DFT results

When AlB2-type calcium disilicide (under an applied pressure of 10 GPa) is calculated with DFT (r2SCAN), the dilatation ΔV/V is -11.85 %. When hexagonal HfSiO₄ (hafnium silicate) [P6₃mc] is calculated with hybrid DFT (HSE06), the calculated E_gap is 6.31 eV. When HfSiO4 (amorphous) is measured, the band gap is 6.0 eV. When monoclinic magnesium mercury oxide Mg₅HgO₆ [C2/m] is calculated with BEEF-vdW, the formation energy is -2.27 eV atom⁻¹. We ran DFT (r2SCAN) on rhombohedral Au (gold) [R3̄m] and found that its volume is 17.6 Å3/atom. Experimentally, Au (Fm-3m) has a volume of 16.96 Å³/atom (diffraction). We ran hybrid DFT (HSE06) on cubic Mg₆NPAs₂ [Fm3̄m] and found that its density is 3.155 g/cc, its average nearest-neighbor distance ⟨dNN⟩ is 2.327 Å, its unit-cell parameter a is 8.951 Å and its ⟨dNN⟩ (As site, 12-fold coordination) is 3.169 Å. We ran hybrid DFT (HSE06) on tetragonal intermetallic CoPd₃ [P4/mmm] (+1% isotropic strain within the (001) plane) and found that its softest optical mode frequency at q = 0 (negative if unstable) is 95.81 cm-1. When MnAlPb [I4mm] is calculated with PBEsol+DMFT, the calculated E_gap is 0.00 eV. We ran DFT (PBEsol) on NaBC [P-6m2] and found that its direction-averaged hole mass mh (harmonic mean) is 0.359 m0, its polycrystalline shear modulus in the Voigt-Reuss-Hill approximation is 110.5 GPa, its isotropic Young's modulus in the Voigt–Reuss–Hill (VRH) scheme is 262.4 GPa, its single-crystal elastic constant C11 is 495.1 GPa and its single-crystal elastic constant C12 is 74.43 GPa. When tetragonal intermetallic HfPdCu [I4mm] is calculated with DFT (PBEsol), the formation energy is -0.54 eV atom⁻¹. We ran SevenNet-l3i5+D3(BJ) (machine-learned potential) on tetragonal Cu₂GaBTe₄ [I4̄] and found that its volume is 24.1 Å3/atom. We ran PET-OMat-S (machine-learned potential) on hexagonal intermetallic Au₃Ni₂In [P6̄m2] and found that its single-crystal elastic constant C44 is 40.38 GPa, its VRH Poisson's ratio is 0.405, its aggregate compressional wave velocity VP is 3.382 km s⁻¹, its transverse elastic wave velocity in the polycrystal is 1.351 km s⁻¹ and its Debye characteristic temperature from elastic data is 179.5 K. We ran hybrid DFT (HSE06) on Cu3Au-type CrPt₃ (+1.5% isotropic strain within the (001) plane) (remark: without LO-TO splitting) and found that its ω_max(Γ) is 197 cm-1.